Q: What does r²SCAN give for Ag5Pb2O6 (P-31m)?
A: The lattice constant a is 5.948 Å and the lattice constant c is 6.468 Å.
Experiment gives Ag5Pb2O6 (P-31m) a = 5.932, c = 6.41 Å (hexagonal layered, Kagome silver layers, powder, diffraction).

Task: estimate the r²SCAN result for Al5PSb2As2 (P1).
Answer: lattice constant a 4.122 Å, lattice constant b 5.834 Å and lattice constant c 10.91 Å

Task: estimate the r²SCAN result for substitutional Ni on the Ru site (Ni(Ru)) in YRuP (P-62m) (sublattice concentration 1/9).
Answer: lattice constant a 6.803 Å, lattice constant c 3.803 Å, mean distance from the doped site to its 12 nearest neighbours 2.855 Å and change in volume per atom -0.308 %

Task: estimate the r²SCAN result for HfPtZn (P-62m).
Answer: lattice constant a 7.154 Å and lattice constant c 3.459 Å

Task: estimate the HSE06 result for Sr2TiO3F2 (P4/nmm).
Answer: lattice constant a 3.773 Å and lattice constant c 15.78 Å
In experiments on Sr2TiO3F2 (P4/nmm), a = 3.805, c = 15.566 Å (295 K, powder XRD).

Q: What does r²SCAN give for substitutional Ti on the W site (Ti(W)) in WB2 (tungsten diboride) (R-3m) (doped with 25% titanium)?
A: The lattice constant a is 3.004 Å, the lattice constant c is 21.05 Å, the mean distance from the doped site to its 10 nearest neighbours is 2.350 Å and the change in volume per atom is 0.128 %.

Q: What does r²SCAN give for substitutional Zn on the Cu site (Zn(Cu)) in RhCuSe4 (P2/m) (sublattice concentration 1/4)?
A: The lattice constant a is 4.948 Å, the lattice constant b is 3.656 Å, the lattice constant c is 6.901 Å, the mean distance from the doped site to its 4 nearest neighbours is 2.497 Å and the change in volume per atom is 0.541 %.

Task: estimate the r²SCAN result for substitutional Zn on the Cu site (Zn(Cu)) in TiCu2Ga (Fm-3m) (sublattice concentration 1/16).
Answer: lattice constant a 5.976 Å, mean distance from the doped site to its 8 nearest neighbours 2.625 Å and change in volume per atom 0.659 %

Task: estimate the HSE06 result for substitutional Cr on the Mo site (Cr(Mo)) in CaMo2O4 (Imma) (sublattice concentration 1/8).
Answer: lattice constant a 6.768 Å, lattice constant c 7.366 Å, mean distance from the doped site to its 6 nearest neighbours 2.024 Å and change in volume per atom -0.913 %

Task: estimate the GGA-PBEsol result for a sheet of Ge4SSe3.
Answer: lattice constant a 7.807 Å, lattice constant b 8.103 Å and height between the outermost atoms 2.639 Å

Q: What does r²SCAN give for substitutional Hf on the Ti site (Hf(Ti)) in L12 TiRh3 (sublattice concentration 1/8)?
A: The lattice constant a is 3.833 Å, the mean distance from the doped site to its 12 nearest neighbours is 2.748 Å and the change in volume per atom is 0.990 %.

Q: What does r²SCAN give for Cl substituting for Te (site 1 of 3) in TiSn3S4Te4 (Cm) (1 in 8)?
A: The lattice constant a is 13.27 Å, the lattice constant b is 7.916 Å, the lattice constant c is 7.715 Å, the mean distance from the doped site to its 3 nearest neighbours is 2.804 Å and the change in volume per atom is -0.572 %.

Q: What does r²SCAN give for Mg substituting for In (next to 2 As and 2 P) in In2Ga4P3As3 (P1) (1 in 4)?
A: The lattice constant a is 3.923 Å, the lattice constant b is 6.673 Å, the lattice constant c is 10.73 Å, the mean distance from the doped site to its 4 nearest neighbours is 2.515 Å and the change in volume per atom is -1.028 %.

Task: estimate the r²SCAN result for substitutional Ge on the B site (Ge(B)) (site 2 of 2) in InB4Sb5 (Cm) (sublattice concentration 1/12).
Answer: lattice constant a 6.822 Å, lattice constant b 19.71 Å, lattice constant c 3.912 Å, mean distance from the doped site to its 4 nearest neighbours 2.626 Å and change in volume per atom 3.471 %

Q: What does r²SCAN give for substitutional As on the P site (As(P)) in Mg2Cu3P (P63/mmc) (sublattice concentration 1/6)?
A: The lattice constant a is 4.988 Å, the lattice constant c is 7.779 Å, the mean distance from the doped site to its 6 nearest neighbours is 2.503 Å and the change in volume per atom is 0.996 %.

Task: estimate the r²SCAN result for Ba3Sr5Ti8O24 (P4/mmm).
Answer: lattice constant a 7.891 Å and lattice constant c 7.890 Å

Task: estimate the r²SCAN result for substitutional Hg on the Al site (Hg(Al)) (site 4 of 4) in InAl2PAs2 (P3m1) (sublattice concentration 1/16).
Answer: lattice constant a 4.051 Å, lattice constant c 20.23 Å, mean distance from the doped site to its 4 nearest neighbours 2.566 Å and change in volume per atom 0.676 %

Q: What does r²SCAN give for Rh10GeAs4 (C2/m)?
A: The lattice constant a is 6.969 Å, the lattice constant b is 4.022 Å and the lattice constant c is 16.61 Å.

Q: What does r²SCAN give for Sc3SeS2 (Immm)?
A: The lattice constant a is 3.744 Å, the lattice constant b is 5.295 Å, the lattice constant c is 11.24 Å, the density is 4.143 g/cm³, the mean distance to the nearest neighbour is 2.589 Å and the shortest distance between two atoms is 2.566 Å.

Q: What does r²SCAN give for a sheet of Mn2NiO8?
A: The lattice constant a is 4.941 Å and the height between the outermost atoms is 6.514 Å.

Task: estimate the r²SCAN+rVV10 result for W2TiMoTe8 (P-6m2).
Answer: lattice constant a 3.586 Å and lattice constant c 28.23 Å

Q: What does r²SCAN give for MoSiC2 (R3m)?
A: The lattice constant a is 3.106 Å and the lattice constant c is 16.69 Å.

Q: What does r²SCAN give for Y4Si3 (I-43d)?
A: The lattice constant a is 8.796 Å.

Q: What does GGA-PBEsol give for substitutional Co on the Fe site (Co(Fe)) in Fe3GaSi2 (P6/mmm) (doped with 5.56% cobalt)?
A: The lattice constant a is 4.891 Å, the lattice constant c is 3.768 Å, the mean distance from the doped site to its 10 nearest neighbours is 2.406 Å and the change in volume per atom is -0.214 %.

Q: What does r²SCAN give for CaLa4N4 (I4/m)?
A: The lattice constant a is 8.329 Å, the lattice constant c is 5.323 Å, the density is 5.861 g/cm³, the mean distance to the nearest neighbour is 2.462 Å and the shortest distance between two atoms is 2.439 Å.

Task: estimate the r²SCAN result for Sn3Si4Ge7 (Imm2).
Answer: lattice constant a 4.086 Å, lattice constant b 4.086 Å and lattice constant c 40.70 Å

Q: What does HSE06 give for substitutional Se on the O site (Se(O)) in KNaZnO2 (C2/c) (doped with 12.5% selenium)?
A: The lattice constant a is 7.076 Å, the lattice constant b is 10.29 Å, the lattice constant c is 5.562 Å, the mean distance from the doped site to its 4 nearest neighbours is 2.607 Å and the change in volume per atom is 10.18 %.

Task: estimate the r²SCAN result for Al7P5As2 (R3m).
Answer: lattice constant a 3.914 Å and lattice constant c 67.11 Å

Q: What does r²SCAN give for substitutional Co on the Fe site (Co(Fe)) in calcite-type iron(III) borate (sublattice concentration 1/8)?
A: The lattice constant a is 4.614 Å, the lattice constant c is 14.40 Å, the mean distance from the doped site to its 6 nearest neighbours is 1.984 Å and the change in volume per atom is -0.767 %.

Task: estimate the r²SCAN result for Zr10Ga3Bi3 (P-62m).
Answer: lattice constant a 8.403 Å and lattice constant c 5.763 Å

Q: What does r²SCAN give for NbAu2 (P6/mmm)?
A: The lattice constant a is 4.660 Å and the lattice constant c is 2.745 Å.
As measured, NbAu2 (P6/mmm) has a = 4.63, c = 2.73 Å (diffraction).

Q: What does GGA-PBEsol give for CePdSb (P63/mmc)?
A: The lattice constant a is 4.555 Å, the lattice constant c is 7.778 Å, the density is 8.752 g/cm³, the mean distance to the nearest neighbour is 2.843 Å and the shortest distance between two atoms is 2.630 Å.